Be2Cd3SSe4 [I-4m2], -1.5% biaxial strain in the (001) plane; GW (G0W0 from PBEsol); calculated smallest direct gap 1.743 eV
zeta′-Au5Sn, +3% biaxial strain in the (0001) plane, other dimensions held; r²SCAN+rVV10 (remark: doubtful: the k-mesh, or the interpolation on it, may be too coarse); density of states within about 0.2 eV of the Fermi level 0.304 states/eV per atom
Bi2In5P2Sb [C2], +0.75% biaxial strain in the (001) plane; SG4; energy relative to the unstrained cell 0.701 meV/atom; mean in-plane stress, positive in tension 0.478 GPa
Cl6InRbZn [P312], on the lattice of CsZnInCl6; PBEsol; mean distance to the nearest neighbour 2.573 Å; mean distance from the Rb site to its 6 nearest neighbours 3.397 Å
zirconium titanate [Pmmm], -2.4% uniaxial strain along [010]; LDA; hole mass (harmonic mean over directions) 2.029 m_e
calcium metavanadate [C2/m], -0.5% uniaxial strain along [010]; LDA; hole mass (harmonic mean over directions) 3.057 m_e
manganese dioxide [Pnnm], +0.5% biaxial strain in the (001) plane; PBEsol; longest distance from Mn to its first shell of neighbours 1.885 Å; strain normal to the (001) plane -0.346 %
ErPS4 [I41/amd]; MACE-MPA-0 (machine-learned potential); lowest optical phonon at the zone centre (negative if imaginary) -33.65 cm⁻¹
CoFeNi4Pt4 [P4mm]; r²SCAN+rVV10; calculated band gap 0.00 eV
C14H12O8S4 [P-1], +0.5% uniaxial strain along [001]; LDA; calculated smallest direct gap 0.707 eV
CrMoNi12Pt2 [Cmmm], +3% shear strain between [001] and [010]; PBEsol; density of states within about 0.4 eV of the Fermi level 1.419 states/eV per atom; spin polarisation near the Fermi level 14.57 %; largest spin moment on one atom 1.551 μB; energy relative to the unstrained cell 1.951 meV/atom; shear stress 1.836 GPa
S3W2 [P21/m], +1% biaxial strain in the (001) plane; r2SCAN; volume 16.9 Å³/atom
hexagonal lanthanum(III) oxide [P-3m1]; r2SCAN; mean electron mass 1.30 m_e
FePt2Ge [Fm-3m]; PBEsol; density 14.94 g/cm³; mean distance to the nearest neighbour 2.656 Å; lattice constant a 6.133 Å; mean distance from the Pt site to its 8 nearest neighbours 2.656 Å
AgAlTe2 [I-42d], at 1.5 GPa; CHGNet 0.3.0 (machine-learned potential); volume 30.2 Å³/atom; vs observed: AgAlTe2 (I-42d) at ambient pressure: volume 29.31 Å³/atom (diffraction)
lithium thioantimonite [R-3], +2% biaxial strain in the (0001) plane; PBEsol; mean electron mass 0.82 m_e